Within PBE+U, Eu₂SrNi₆As₆ (space group Immm, orthorhombic) is found to have a formation energy of -0.7 eV per atom.
Sc₂GeSiO₇ (space group Cm, monoclinic) was studied in DFT-LDA, where its formation energy equals -3.2 eV per atom.
In the lab, SiO2 (low quartz (α), P3121) shows a formation enthalpy of -910.7 kJ/mol (298 K). high quartz (SiO₂) was studied in vdW-DF-C09 (remark: doubtful: it includes the strain energy of another functional's geometry), where its formation energy equals -2.7 eV per atom.
AlSb2PTe5 (space group P-3m1) (P-3m1 order with 33% unlike pairs) was studied in MACE-MPA-0 (machine-learned potential) (remark: doubtful: it includes the strain energy of another functional's geometry), where its formation energy equals -0.1 eV per atom.
GeSiO₄ (space group I-4, tetragonal) was studied in GGA-PBEsol, where its formation energy equals -2.3 eV per atom.
Experiment gives LaFeO3 (Pnma) a formation enthalpy of -1351 kJ/mol (compiled experimental thermochemistry). LaFeO3 (space group P-3m1) was studied in GGA-PBEsol, where its formation energy equals -2.1 eV per atom.
Within DFT-LDA, ZrTi₇Si₈ (space group Pmmm, orthorhombic) is found to have a formation energy of -0.6 eV per atom.
BaPbSn₂O₆ (space group Cm, monoclinic) was studied in r2SCAN meta-GGA, where its formation energy equals -2.0 eV per atom.
Sn₃SiGe₄ (space group P3m1, trigonal) was studied in MS2 (remark: doubtful: it includes the strain energy of another functional's geometry), where its formation energy equals 0.1 eV per atom.
NaAgBr₂ (space group P4/mmm, tetragonal) was studied in PET-MAD-S 1.6 (machine-learned potential), where its formation energy equals -1.2 eV per atom.
Experimentally, AgZn (phase not stated) has a formation enthalpy of -14.2 kJ/mol (298 K). AgZn (space group Fd-3m, cubic) was studied in PET-OMat-S (machine-learned potential), where its formation energy equals 0.0 eV per atom.
CdMgGa₄O₈ (space group F-43m, cubic) was studied in MACE-MPA-0 (machine-learned potential), where its formation energy equals -2.0 eV per atom.